Simulation summary

rev-vdW-DF2 gives NbWMo2S8 [Pmm2] a volume of 18.1 Å³ per atom.
When BaFPZn (P4/nmm) is measured, the volume is 20.42 Å³/atom (293 K, diffraction). GGA-PBE predicts that tetragonal BaFPZn [P4/nmm] has a volume of 20.7 Å³ per atom.
Experimentally, TiO2 (P42/mnm) has a volume of 10.41 Å³/atom (diffraction). LDA gives TiO2 [P42/nmc] a volume of 9.3 Å³ per atom.
r²SCAN predicts that tetragonal BiCa2NbO6 [I4/m] has a volume of 14.1 Å³ per atom.
As measured, NV (Fm-3m) has a volume of 8.82 Å³/atom (293 K, diffraction). GFN1-xTB (tight binding) gives cubic NV a volume of 8.3 Å³ per atom.
Experimentally, O3Sc2 (Ia-3) has a volume of 11.89 Å³/atom (296 K, diffraction). GGA-PBEsol predicts that orthorhombic O3Sc2 [Pna21] has a volume of 12.1 Å³ per atom.
r²SCAN gives SnSi2CGe2 [P3m1] (-1% biaxial strain in the (0001) plane) a volume of 19.1 Å³ per atom.
r²SCAN gives trigonal Ga2In4PSb5 [P3m1] a volume of 31.5 Å³ per atom.